Simulation summary

Nb$_3$Cr$_2$Mo$_4$ [P-3m1], cell parameters taken from Nb$_3$W$_2$Mo$_4$ by MACE-MPA-0 (machine-learned potential) → isotropic shear modulus μ (Hill approximation) 62.44 GPa, Young's modulus E in the Hill approximation 167.1 GPa, elastic constant C$_{11}$ 252.8 GPa, elastic constant C$_{12}$ 112.8 GPa, elastic constant C$_{13}$ 150.2 GPa, elastic constant C$_{33}$ 218.0 GPa
silicon pyrophosphate [P6$_3$/m], +1% equibiaxial strain in (0001) by PBEsol (remark: without LO-TO splitting) → highest-frequency Γ mode without LO–TO splitting 1258 cm^-1 [measured: unstrained SiP2O7 (cubic, Pa-3): highest zone-centre phonon 1234 cm⁻¹ (polycrystal, Ag mode, Raman spectroscopy)]
CuAgSbO$_3$ [Pc] by SevenNet-0+D3(BJ) (machine-learned potential) → formation energy from the elements -0.81 eV per atom
C$_8$H$_4$N$_2$ [P2$_1$/c], at a pressure of 3 GPa by HLE17 → calculated E$_{gap}$ 3.20 eV
AgInSn$_5$ [P4/mmm] by PET-MAD-S 1.6 (machine-learned potential) → volume 27.1 Å^3/atom
CsRbLi$_2$Br$_4$ [Imm2], shear strain of +3.6% between the [100] and [010] directions by PBEsol → calculated E$_{gap}$ 4.17 eV
PdPtLiZn [I4/mmm] by PET-OMAD-S (machine-learned potential) → volume 13.1 Å^3/atom
AlB2-type TaB2 [P6/mmm] by PBEsol → electronic DOS in a window of about ±0.2 eV centered on the Fermi energy 0.328 states/eV per atom, Fermi-surface average of v$_F$ 8.867 10⁵ m/s, isotropic shear modulus μ (Hill approximation) 215.8 GPa, Young's modulus E in the Hill approximation 528.2 GPa, elastic constant C$_{11}$ 628.2 GPa, elastic constant C$_{12}$ 148.9 GPa [measured: shear modulus 228 GPa (powder), Young's modulus 550 GPa]